{"formula": "VSbO5", "sg": "Pnma", "xc": "r²SCAN+U", "modulus of elasticity in shear [GPa]": 53, "Young's modulus E [GPa]": 137}
{"formula": "(12-30) hexagonal Nb3AsTe3 surface", "sg": "P63/m, No. 176", "xc": "r²SCAN+rVV10", "γ_surf [J/m²]": 1.10}
{"formula": "rhombohedral VAlO3", "sg": "R-3, No. 148", "xc": "r²SCAN+U", "K0 [GPa]": 239}
{"formula": "(101) orthorhombic La3Si2O surface", "sg": "Cmmm, No. 65", "xc": "r²SCAN+rVV10", "WF [eV]": 2.78}
{"formula": "(310) monoclinic Nb2O3 surface", "sg": "C2/c, No. 15", "xc": "DFT (r2SCAN)", "γ_surf [J/m²]": 1.80}
{"formula": "orthorhombic PtNi4Y", "sg": "Cmmm, No. 65", "xc": "DFT (r2SCAN)", "K0 [GPa]": 174}
{"formula": "triclinic PtHg3Mg8S12", "sg": "P1, No. 1", "case": "spin-paired calculation", "xc": "DFT (r2SCAN)", "calculated density [g/cm³]": 4.19, "E_coh [eV per atom]": 3.44}
{"formula": "orthorhombic ThBa2S4", "sg": "Pbam, No. 55", "xc": "DFT (r2SCAN)", "K0 [GPa]": 48}
{"formula": "cubic IrHo", "sg": "Pm-3m, No. 221", "experimental value": "formation enthalpy = -161 kJ/mol (298 K, high temperature calorimetry)", "xc": "revTPSS", "formation energy from the elements [eV per atom]": -0.77}
{"formula": "(01-11) trigonal Fe5Ge surface", "sg": "P-3m1, No. 164", "xc": "DFT (r2SCAN)", "γ_surf [J/m²]": 2.17}
{"formula": "Ba2NiSi3", "sg": "P-62m", "case": "(10-10) surface, no spin", "xc": "DFT (r2SCAN)", "γ_surf [J/m²]": 0.74}
{"formula": "trigonal MgCa2O3", "sg": "P-3m1, No. 164", "xc": "an estimate of Ce³⁺'s light (PBEsol ΔSCF and a learned potential's force constants, scaled to measurement)", "estimated Ce³⁺ 5d→4f emission energy [eV]": 2.26}
{"formula": "(010) C49 HfGe2 surface", "xc": "r²SCAN+rVV10", "WF [eV]": 4.35}
{"formula": "orthorhombic CoScSi3", "sg": "Cmmm, No. 65", "xc": "DFT (r2SCAN)", "calculated density [g/cm³]": 4.15, "energy relative to competing phases [meV atom⁻¹]": 19, "E_coh [eV per atom]": 5.12, "DOS at EF [per eV per atom]": 0.42}
{"formula": "tetragonal Bi2TlCa", "sg": "P4/mmm, No. 123", "xc": "DFT (r2SCAN)", "formation energy from the elements [eV per atom]": -0.44}
{"formula": "ZnMnTi2O6", "sg": "R3", "xc": "r²SCAN+U", "calculated density [g/cm³]": 4.88, "energy relative to competing phases [meV atom⁻¹]": 9}